## monoclinic HfS₂Br₂ [C2/m, #12], +4.5% equibiaxial strain in (001), other strain components zero
rev-vdW-DF2 results
average in-plane stress (tensile positive): 3.491 GPa

## hexagonal germanium monoxide (GeO) [P6₃mc, #186]
DD-r2SCANH results
theoretical minimum direct band gap: 3.233 eV

## murdochite-type Mg₆MnO₈, ε_[001] = -0.5%, uniaxial
LDA results
theoretical energy gap: 2.0 eV

## orthorhombic Ti₂NbN₃ (titanium niobium nitride) [Immm, #71], -1% equibiaxial strain in (010)
r2SCAN results
longest center-to-vertex distance in the N coordination polyhedron: 2.182 Å
lattice strain Δd/d_0 of the (010) planes: 0.394 %

## monoclinic Cs₄In₄Po₃Te [Cm, #8]
PET-MAD-S 1.6 (machine-learned potential) results
volume: 44 Å3/atom

## FeRh2S4 [P-1]
r2SCAN results
volume: 17 Å3/atom

## monoclinic ordered Ba₁.₅Sr₁.₅PbSi₀.₅Ge₁.₅ [C2, #5]
SevenNet-0 (machine-learned potential) results
bulk modulus B_0: 29 GPa

## orthorhombic intermetallic Ti₃Co₅Al₄ [Pmm2, #25]
BEEF-vdW results
density of states within about 0.4 eV of the Fermi energy: 0.720 states/eV per atom
spin polarization around the Fermi energy: -8.39 %
highest spin magnetic moment among all atomic sites: 0.655 Bohr magnetons

## trigonal ordered Cd₀.₅Hg₀.₅S₀.₂₅Se₀.₇₅ [P3m1, #156]
TASK results
hole eff. mass (directional harmonic avg.): 0.228 mₑ

## CsCl-type IrGa [Pm3̄m, #221]
r2SCAN results
formation enthalpy: -0.4 eV/atom
expt.: formation enthalpy -86.6 kJ/mol (give or take 0.019, by direct synthesis calorimetry)

## orthorhombic AgAuO₂ (silver gold oxide) [Cmcm, #63]
MACE-MPA-0 (machine-learned potential) results
remark: without LO-TO splitting
maximum zone-center phonon frequency (no LO-TO splitting): 514 cm⁻¹

## tetragonal antimony oxychloride (SbOCl) [P4/nmm, #129]
GAM results
volume: 20 Å3/atom
expt.: SbOCl (P21/c): volume 22.66 Å³/atom (diffraction)

## tetragonal intermetallic Sc₃HfCd₄ [P4/mmm, #123]
r2SCAN+SOC results
volume: 22 Å3/atom

## hexagonal SrCuSb (strontium copper antimonide) [P6₃/mmc, #194]
r2SCAN+SOC results
theoretical energy gap: 0.0 eV

## monoclinic C₂H₁₀N₂OS₃W [P2₁/c, #14]
rVV10 results
formation enthalpy: -0.5 eV/atom

## monoclinic CdGeI₄ [C2/m, #12], external pressure of 2 GPa
HSE06 results
theoretical energy gap: 2.5 eV